First-principles data

formula & space group & case & theory & remark & calculated bandgap energy [eV] & measured \\
\hline
CoMo2S4 & No. 12 & biaxial ε∥ = +2%, (010) plane & DFT (LDA) & - & 0.0 & - \\
CO8Si3 & No. 143 & - & DFT (PBE) & - & 5.6 & - \\
Si2GeO6 & C222 & +2% biaxial strain in the (100) plane & HSE06@PBE & - & 6.3 & - \\
MoS4W & No. 187 & biaxial ε∥ = +2%, (0001) plane & HSE06@PBE & - & 1.2 & unstrained MoS4W (alloy, P63/mmc): band gap 1.4 eV (photoluminescence at ambient conditions) \\
Li2O4RhSc & No. 164 & at 5 GPa & hybrid DFT (HSE06) & - & 3.0 & - \\
Y2O3 & R-3 & at 2 GPa & HSE06@PBE & - & 6.0 & Y2O3 (Ia-3) at ambient pressure: band gap 5.5 eV \\
cubic cobalt(II,III) oxide & - & uniaxially strained by -1.5% along [001] & DFT (PBE) & doubtful & 0.0 & - \\
Tl2Y2S3O & Pm & -1% biaxial strain in the (001) plane & HSE06@PBE & - & 1.9 & - \\
Hf3O8Sn & No. 21 & - & DFT (r2SCAN) & - & 4.8 & - \\
MoN4TiZr2 & No. 119 & +2% biaxial strain in (001), no Poisson relaxation & DFT (LDA) & - & 0.0 & - \\
HgMgSeTe & No. 25 & - & hybrid DFT (HSE06) & - & 1.2 & - \\
GaInPSb & No. 6 & - & PBEsol+D3 & - & 0.0 & - \\